Calculated properties

Formula	Symmetry	Functional	Equilibrium volume V_0 from ML force field relaxation only (no DFT relaxation) [Å3/atom]	Energy of formation ΔE_f from a machine-learned interatomic potential at the geometry optimized with that potential rather than DFT [eV atom⁻¹]	Energy relative to competing phases from a machine-learning potential, on a geometry optimized with the potential but not with DFT [meV atom⁻¹]	experimental value
ordered Cu2Se0.5S2.5	Pmmn, orthorhombic	a learned potential, on a structure that the potential relaxed and DFT didn't	17.39	-0.080	124	-
Ta4GaC2Sb2	P6_3/mmc, hexagonal	a learned potential, on a structure that the potential relaxed and DFT didn't	16.66	-0.480	63	-
LiO2	Pnnm	a learned potential, on a structure that the potential relaxed and DFT didn't	9.09	-0.994	122	volume = 9.61 Å³/atom (diffraction)
CsMgInTe3	Cmcm, orthorhombic	a learned potential, on a structure that the potential relaxed and DFT didn't	35.71	-0.910	38	-